First-principles data

At the optB86b-vdW level, TlBiCl6 in C2/m shows a D_calc of 4.46 g/cm^3.
According to HSE06 hybrid DFT, ZnBeO2 in Pna21 has a calculated direct gap E_g^dir of 4.82 eV.
According to HSE06 hybrid DFT, HgIn2S4 in #25 has a calculated bandgap energy of 1.39 eV. Measurements on HgIn2S4 (Fd-3m) find a band gap of 1.67 eV (10 K, optical transmission).
At the VASP (RPBE) level, −1.3% strained Pd/Ir(111) shows a d-band center ε_d of -2.08 eV, a lowest energy of exchange with the subsurface layer of 0.57 eV, a height of OH above the scaling line of 0.07 eV and an oxygen reduction overpotential of 0.654 V.
At the r2SCAN meta-GGA level, N6Nb3Y in #5 shows a V/N of 14.0 Å3/atom.
At the DFT (PBE) level, Ag–0.6% Sc with a grain size of 42 nm and Σ5(310) grain boundaries shows an energy change upon segregation ΔE_seg of -0.603 eV.
At the r²SCAN+rVV10 level, MoN2 in #122 shows a magnetic moment per atom of 0.00 Bohr magnetons per atom.
According to DD-r²SCANH with spin-orbit coupling, AuCsF6 in #166 has an E_g^dir − E_g (DD-r2SCANH) of 0.08 eV.
At the HSE06 hybrid DFT level, Be3I2Te2 in #115 shows a calculated direct gap E_g^dir of 3.13 eV.
According to r2SCAN meta-GGA, Ga3Pd5 in #55 has a V/N of 14.6 Å3/atom. When it is measured, the volume is 14.35 Å³/atom (diffraction).
At the r2SCAN meta-GGA level, B2 CuSc in #221 shows a D_calc of 5.32 g/cm^3, a decomposition energy (negative if stable) of -36 meV atom⁻¹, a cohesive energy per atom of 4.23 eV atom⁻¹ and a total density of states (TDOS) at E_F of 0.62 per eV per atom.
At the DFT-LDA level, Ac8As8O25 in #1 shows a magnetic moment per atom of 0.00 Bohr magnetons per atom.
At the DD-r²SCANH with spin-orbit coupling level, thortveitite-type As2Ca2O7 shows a calculated bandgap energy of 7.78 eV.
According to r²SCAN+rVV10, HfS4Si in #12 has a V/N of 22.7 Å3/atom.
According to HSE06 hybrid DFT, fourfold vacancy beside La in HfO2 at Δμ(O) = −4.1 eV (remark: Fermi level 2 eV below the conduction edge) has a ΔE_form of 3.48 eV.
According to r²SCAN+rVV10, Hf2Hg(0 0 1) in #139 has a surface energy σ of 1.77 J m⁻².
At the a hybrid's calculation of manganese's light (HSE06 ΔSCF on r²SCAN+U's structure, scaled to measurement) level, CaO2 in #15 shows a luminescence energy of divalent manganese of 1.47 eV.
According to our DFT code (PBEsol), Si: the Si(001) surface with 1 Ge and 2 Si added, structure e8dd0e has an E_rel (start = 0) of 0.20 eV.
According to VASP (HSE06), the (111) face of diamond with OLi groups on one third of the sites and hydrogen on the rest has a χ of -2.57 eV.
At the r²SCAN+rVV10 level, Cs2GeI4 in #42 shows a V/N of 46.3 Å3/atom.
According to VASP (PBEsol), aluminum-doped 4H-SiC with a doping concentration of 10^17 cm⁻³, annealed at 1200 °C after growth at 1400 °C, an anion share of 1 and a hydrogen pressure of 10^−1 bar (remark: hydrogen from H2 or its compound with the anion, whichever gives it the lower chemical potential) has a decimal logarithm of the hole number density per cubic centimetre of 16.73, a base-10 logarithm of the equilibrium solubility in cm⁻³ of 19.85 and a supersaturation Δμ of -1.38 eV.
At the HSE (33% exact exchange) defect energies in mass action level, Na-doped SnSe (10^19.7 cm⁻³) grown at 700 °C with an anion share of 0.9 (remark: in holes, at the solubility limit) shows a log10 of the doping limit in cm⁻³ of 20.13.
According to RPBE, β-Bi2Pd (compare: structure) has a volume calculated with the RPBE functional of 26.31 Å3/atom and a RPBE formation energy of -0.196 eV atom⁻¹. Experiment gives it a volume of 24.46 Å³/atom (diffraction).
According to RPBE, the (100) surface of TmNi4Zn in F-43m (remark: on (100), next to Ni and Tm) has a dissociative adsorption barrier of gas-phase CO (RPBE) of 0.57 eV, a dissociation barrier of adsorbed CO (RPBE) of 2.57 eV, an E_TS for CO dissociation in RPBE of 0.57 eV and a RPBE dissociative adsorption energy of CO (adjacent fragments) of -0.51 eV.